Calculated properties

Formula & Symmetry & Case & Method & Remark & Result & experiment \\
\hline
Li$_{2}$TeI$_{3}$Br$_{3}$ & Cm, No. 8 & - & MACE-MPA-0+D3(BJ) (machine-learned potential) & - & formation enthalpy -1.08 eV/atom & - \\
HfSe$_{3}$ & P2$_{1}$/m, No. 11 & +1.5% uniaxial strain parallel to [010] & r2SCAN+D3(BJ) & - & lowest ω$_{opt}$(Γ) (< 0 if imaginary) 48.36 cm^-1 & - \\
YGaSe3 & P3m1 & - & rev-vdW-DF2 & - & atomic volume 26.7 Å³/atom & - \\
YInSe$_{2}$ & R$\bar{3}$m, No. 166 & - & PBEsol & - & direction-averaged hole mass m$_{h}$ (harmonic mean) 0.186 m₀; VRH shear modulus G 25.47 GPa; VRH Young's modulus 63.73 GPa; elastic stiffness c11 74.56 GPa; elastic stiffness c12 19.99 GPa & - \\
PbO$_{2}$ & C2/m, No. 12 & - & PET-OMat-S (machine-learned potential) & - & atomic volume 15.6 Å³/atom & PbO2 (P42/mnm): volume 13.88 Å³/atom (diffraction) \\
rock-salt SnSe & - & -4.5% uniaxial strain parallel to [111] & Hartree-Fock+SOC & - & atomic volume 30.7 Å³/atom & unstrained SnSe (Fm-3m): volume 27.27 Å³/atom (diffraction) \\
Cd$_{4}$STe$_{3}$ & Cm, No. 8 & - & r2SCAN & without LO-TO splitting & highest-frequency Γ mode without LO–TO splitting 256 cm^-1 & - \\
MgCdSi$_{2}$As$_{4}$ & I$\bar{4}$, No. 82 & -2.4% uniaxial strain parallel to [110] & HSE06 & - & computed lowest direct bandgap 1.979 eV & - \\
Co2Fe3 & C2/m & -2.4% biaxial strain in the (001) plane & HSE06 & - & magnetic moment 2.60 Bohr magnetons per atom & - \\
LaZnAl & Imm2, No. 44 & -1% (001) biaxial strain & HSE06 & - & computed electronic band gap 0.00 eV & - \\
Pb$_{3}$ZnS$_{4}$ & P4/mmm, No. 123 & - & r2SCAN+SOC & - & atomic volume 24.6 Å³/atom & - \\
MgLa2 & Cmcm & - & PBEsol & - & average DOS within approximately ±0.2 eV of the Fermi level 1.107 states/eV per atom & - \\
BaSr$_{5}$Si$_{2}$O$_{10}$ & Fmm2, No. 42 & -2.4% (001) biaxial strain & SOGGA11 & - & average electronic part of the relative permittivity 3.564; orientationally averaged refractive index in the long-wavelength limit 1.888 & - \\
NaIF2 & P63/mmc & - & vdW-DF3-opt1 & doubtful: the gap is so narrow that the bands may be inverted & CBM effective mass 0.69 m₀ & - \\
Cd$_{5}$ZnSeS$_{3}$Te$_{2}$ & Cm, No. 8 & -3% (010) biaxial strain & r2SCAN & without LO-TO splitting & highest-frequency Γ mode without LO–TO splitting 303 cm^-1 & - \\
CaMgSn & F$\bar{4}$3m, No. 216 & - & PBEsol & - & atomic volume 29.4 Å³/atom & CaMgSn (Pnma): volume 26.68 Å³/atom (diffraction) \\
LaRhSn$_{3}$ & I4mm, No. 107 & - & vdW-DF-cx & - & atomic volume 25.0 Å³/atom & - \\
CeSnO$_{4}$ & P4/mmm, No. 123 & -4.5% (001) biaxial strain & HISS & - & lowest ω$_{opt}$(Γ) (< 0 if imaginary) -332.5 cm^-1 & - \\
SnSi$_{5}$C$_{6}$ & C222, No. 21 & - & PBEsol & without LO-TO splitting & highest-frequency Γ mode without LO–TO splitting 836 cm^-1 & - \\
Hf$_{2}$WSe$_{2}$Te$_{4}$ & P3m1, No. 156 & - & r2SCAN+rVV10 & - & average DOS within approximately ±0.2 eV of the Fermi level 0.260 states/eV per atom & - \\
SrTaO3 & P4/mbm & - & LDA & - & average DOS within approximately ±0.4 eV of the Fermi level 0.228 states/eV per atom; VRH shear modulus G 90.66 GPa; VRH Young's modulus 236.0 GPa; elastic stiffness c11 279.7 GPa; elastic stiffness c12 153.6 GPa; elastic stiffness c13 121.6 GPa & - \\
Ti$_{5}$Pd & Cmmm, No. 65 & +3% uniaxial strain parallel to [100] & MACE-MPA-0 (machine-learned potential) & - & strain energy per atom 3.738 meV/atom; uniaxial tensile stress (negative in compression) 2.517 GPa & - \\
KC$_{2}$N$_{2}$I & C2/m, No. 12 & - & AM05 & - & atomic volume 26.6 Å³/atom & - \\
LaTiBiO$_{6}$ & P312, No. 149 & - & PBEsol & doubtful & direction-averaged hole mass m$_{h}$ (harmonic mean) 3.931 m₀ & - \\
Ca$_{2}$CdTeO$_{6}$ & R3, No. 146 & - & PBEsol & - & CBM effective mass 0.44 m₀ & - \\
AlPdGa & P-6m2 & - & LDA & - & computed electronic band gap 0.00 eV & - \\
Nb$_{2}$Ge & P4/nmm, No. 129 & - & PET-MAD-S 1.6 (machine-learned potential) & - & lowest ω$_{opt}$(Γ) (< 0 if imaginary) 95.00 cm^-1 & - \\
TiS2 & P21/c & - & PBEsol & without LO-TO splitting & highest-frequency Γ mode without LO–TO splitting 420 cm^-1 & - \\
MnFe$_{2}$Si$_{3}$ & Cmmm, No. 65 & - & r2SCAN & without LO-TO splitting & highest-frequency Γ mode without LO–TO splitting 449 cm^-1 & - \\
Zr5VC2N4 & P-6m2 & - & r2SCAN & - & density ρ 6.876 g/cm3; ⟨d$_{NN}$⟩ 2.251 Å; a-axis lattice constant 3.158 Å; c-axis length 16.42 Å; mean bond length between the V site and its 6 nearest neighbours 2.182 Å & - \\
Pb$_{6}$S$_{3}$SeTe$_{2}$ & C2/m, No. 12 & - & PBEsol & - & atomic volume 28.6 Å³/atom & - \\
MgNb$_{2}$O$_{6}$ & C2/m, No. 12 & - & r2SCAN & - & smallest separation between any niobium atom and another atom 1.801 Å & - \\